half-Heusler TiNiSn | r2SCAN | mean atomic volume: 17.2 Å³/atom; vs experiment: volume = 17.44 Å³/atom (diffraction)
A15 V3Ge (Pm-3n) | vdW-DF2 | mean atomic volume: 14.3 Å³/atom; vs experiment: volume = 13.55 Å³/atom (diffraction)
Cs (Fm-3m) | HSEsol | mean atomic volume: 114.8 Å³/atom; vs experiment: Cs (Im-3m): volume = 110.45 Å³/atom (5 K, diffraction)
ZB GaAs | AM05 | mean atomic volume: 22.8 Å³/atom; vs experiment: volume = 22.59 Å³/atom (diffraction)
ottemannite Sn2S3 | HSE06+D3 | mean atomic volume: 22.3 Å³/atom; vs experiment: volume = 23.34 Å³/atom (diffraction)
CrF3 (R-3c, #167) | vdW-DF-cx | mean atomic volume: 11.5 Å³/atom
Er3Al5O12 (Ia-3d) | MS2 | mean atomic volume: 10.6 Å³/atom; vs experiment: volume = 10.75 Å³/atom (295 K, diffraction)
rock salt KH | PBE | mean atomic volume: 23.1 Å³/atom; vs experiment: volume = 23.15 Å³/atom (diffraction)
InBr3 (C2/m, #12) | HSE06 | mean atomic volume: 37.0 Å³/atom; vs experiment: volume = 30.33 Å³/atom (diffraction)
Ca3Ga3TaSi2O14 (P321, #150) | HSE06 | mean atomic volume: 12.4 Å³/atom; vs experiment: volume = 12.35 Å³/atom (diffraction)
RbCuZrSe3 (Cmcm, #63) | AM05 | mean atomic volume: 25.1 Å³/atom
half-Heusler ZrNiSn (F-43m, #216) | LAK | mean atomic volume: 20.0 Å³/atom; vs experiment: volume = 18.91 Å³/atom (diffraction)
CsCl-type TlBr (Pm-3m) | RPBE | mean atomic volume: 37.1 Å³/atom; vs experiment: volume = 31.52 Å³/atom (diffraction)
gurimite (Ba3V2O8) | HSEsol | mean atomic volume: 15.3 Å³/atom; vs experiment: volume = 15.88 Å³/atom (diffraction)
hcp Tm | rVV10 | mean atomic volume: 30.3 Å³/atom; vs experiment: volume = 30.27 Å³/atom (diffraction)
Tl3PS4 (Pnma, #62) | BEEF-vdW | mean atomic volume: 30.7 Å³/atom; vs experiment: volume = 26.53 Å³/atom (diffraction)
CrB-type NbB (Cmcm) | PBEsol | mean atomic volume: 11.2 Å³/atom; vs experiment: volume = 11.39 Å³/atom (diffraction)
Cs2AgVS4 (Fddd, #70) | PBE+D3 | mean atomic volume: 30.3 Å³/atom; vs experiment: volume = 30.87 Å³/atom (diffraction)
fluorite ZrO2 | B3LYP | mean atomic volume: 11.2 Å³/atom; vs experiment: volume = 11.34 Å³/atom (diffraction)
orthorhombic I (Cmce) | PBEsol | mean atomic volume: 39.7 Å³/atom; vs experiment: volume = 42.63 Å³/atom (diffraction)
hcp Hf | PBE | mean atomic volume: 22.5 Å³/atom; vs experiment: volume = 22.35 Å³/atom (diffraction)
Co2TiSi (Fm-3m, #225) | r²SCAN+D3 | mean atomic volume: 11.5 Å³/atom
YAu3 (Pmmn) | BEEF-vdW | mean atomic volume: 20.9 Å³/atom
orthorhombic CoP | vdW-DF3-opt2 | mean atomic volume: 11.3 Å³/atom; vs experiment: volume = 11.66 Å³/atom (diffraction)